Computed values

HSE06@PBE gives a sheet of AlCl3 (C2/m) (3 layers) an ionization potential of 8.79 eV. LDA predicts that a sheet of HfSSe (Cm) (1 layer) has an ionization potential of 5.91 eV. GGA-PBEsol gives an atomically thin sheet of HfZrO3Te (remark: doubtful) an ionization potential of 5.19 eV. GGA-PBE predicts that OsSbSe(100) (P21/c, #14) (slab thickness = 11.7 Å) has an ionization potential of 4.68 eV. PBE+D3(BJ) gives a sheet of Ta2Mo2O11 (R-3m) (2 layers) an ionization potential of 8.65 eV. GGA-PBE predicts that 2H-AuAlO2(10-10) (slab thickness = 7.6 Å) has an ionization potential of 4.82 eV. r²SCAN gives the (10-10) surface of wurtzite ZnO (P63mc) (5.6 Å film) an ionization potential of 5.95 eV. Experimentally, it has an ionisation energy of 7.82 eV ((10-10) face). RPBE gives the (010) surface of SiO2 (Cc) (4.4 Å film) an ionization potential of 7.86 eV. In the lab, SiO2 (amorphous) shows an ionisation energy of 9.4 eV. GGA-PBEsol gives the (100) surface of monoclinic InGaO3 (C2/m) (19.0 Å film) an ionization potential of 6.70 eV. HSE03 gives the (001) surface of monoclinic HfO2 (P21/c) (7.8 Å film) (remark: doubtful: the cells may differ in a second way, such as a distortion that only some of them made, so their differences needn't come from the stated change) an ionization potential of 8.13 eV. GGA-PBE predicts that a sheet of Bi3SbTe3Se3 has an ionization potential of 5.28 eV. HSE06@PBE predicts that a (11-20)-oriented surface of zinc silicon nitride (ZnSiN2) (P3m1, #156) (slab thickness = 7.6 Å) has an ionization potential of 6.19 eV. HSE03 gives C2Si(11-20) (P3m1, #156) (slab thickness = 5.9 Å) an ionization potential of 5.36 eV. r²SCAN gives NaAlGe(100) (P4/nmm, #129) (slab thickness = 8.4 Å) an ionization potential of 3.26 eV. LDA predicts that In4AlP3Sb2(11-20) (R3m, #160) (slab thickness = 6.4 Å) has an ionization potential of 5.20 eV. revPBE+D3 predicts that the (110) surface of rutile GeO2 (P42/mnm) (12.5 Å film) has an ionization potential of 7.70 eV.